Simulation summary

- AlLa₂O₆Y (P2₁/c): GGA-PBEsol calculated band gap 4.40 eV
- Y3Zn2Ga, (110) film, about 8 Å thick, with Al for the outermost Ga: HSEsol calculated band gap 0.00 eV
- L12 InMg₃: HSE calculated band gap 0.00 eV; vs observed: band gap 0 eV (AuCu3 type, a metal, no gap)
- BaCu₂Se₂(001) slab (Pnma), film 10.6 angstroms in thickness: HSE12s calculated band gap 1.58 eV; vs observed: bulk BaCu2Se2 (Pnma): band gap 1.63 eV (diffuse reflectance)
- YSc2ZrSb2 (I4mm): r2SCAN+SOC calculated band gap 0.00 eV
- SrScPt2Ga2 (P-3m1): HSE calculated band gap 0.00 eV
- Ti4Al (Imma), (100) surface, 8.8 Å film: GGA-PBEsol calculated band gap 0.00 eV
- Al₃Ti₂, (100)-oriented slab, thickness ≈ 8 Å, indexed as {110} in the underlying cubic cell: HSE calculated band gap 0.00 eV
- BrClTi (Cm): r2SCAN+D3(BJ) calculated band gap 0.80 eV
- MgS₂Te₂Zn₃ (Pmm2): r²SCAN calculated band gap 1.73 eV
- CoCu₂Sc₃(101) slab (P4/mmm), film 9.0 angstroms in thickness: MS-B86bl calculated band gap 0.00 eV
- ZrTa2Ir2Ga2 (R-3m), (10-11) surface, 11.1 Å film: HSE calculated band gap 0.00 eV
- HfNi₂Ru₄Zn (Amm2): WC calculated band gap 0.00 eV
- germanium ditelluride(110) slab (I4̄2d), film 12.4 angstroms in thickness: GGA-PBEsol (remark: doubtful: the gap is so narrow that the bands may be crossed or inverted) calculated band gap 0.13 eV; vs observed: GeTe2 (amorphous): optical gap 0.85 eV (film, as-deposited, 100 nm thick, Tauc plot)
- hexagonal zirconium monoxide(101̄1) slab (P6̄2m), film 7.8 angstroms in thickness: r²SCAN calculated band gap 0.00 eV
- Al₂Ru(001) slab (Fddd), film 8.8 angstroms in thickness: HSE calculated band gap 0.00 eV; vs observed: bulk Al2Ru (Fddd): band gap 0.3 eV (polycrystal, 95% dense, Arrhenius fit of resistivity above 500 K)
- CoFeNi₃Pt₄ (Cm): BEEF-vdW calculated band gap 0.00 eV
- AgCNO (P2₁/m): r2SCAN+D3(BJ) calculated band gap 3.36 eV
- Al₃Nb₅(101) slab (I4/mcm), film 6.8 angstroms in thickness: HSE calculated band gap 0.00 eV
- La₂Ni₂Zn (C2/m): HSE calculated band gap 0.00 eV
- BiSbSeTe₂ (R3m): rSCAN calculated band gap 0.51 eV
- GeCSi6 (Cmm2): r²SCAN calculated band gap 0.00 eV
- Nb₆RhW (I4/mmm): HSE12 calculated band gap 0.00 eV
- Ga₂Pt₇Sn(100) slab (I4/mmm), film 6.1 angstroms in thickness: mBEEF calculated band gap 0.00 eV
- AsAu₃KNa₂P (R3m): HSE calculated band gap 0.84 eV
- In₅P₄Sb(010) slab (Cm), film 8.5 angstroms in thickness: HSE calculated band gap 1.80 eV
- Sc3RhNi2 (P4/mmm), (110) surface, 8.9 Å film: HSE calculated band gap 0.00 eV
- BaFeP₂W(100) slab (I4̄m2), film 3.8 angstroms in thickness: vdW-DF2 (remark: doubtful: the gap is so narrow that the bands may be crossed or inverted) calculated band gap 0.11 eV
- AuSbSnTe₃(010) slab (P2₁/m), film 8.6 angstroms in thickness: HSE calculated band gap 0.97 eV
- SeTe(001) slab (P2₁2₁2₁), film 5.6 angstroms in thickness: r²SCAN calculated band gap 1.19 eV; vs observed: bulk Se0.5Te0.5 (alloy, P3121): optical gap 0.75 eV (approximate, nominal composition, optical absorption)
- SnGe3S2Se2 (R3m), (11-20) surface, 5.9 Å film: HSE calculated band gap 0.85 eV
- AlCaGa₂Pd₄(101̄0) slab (R3̄m), film 5.0 angstroms in thickness: HSE calculated band gap 0.00 eV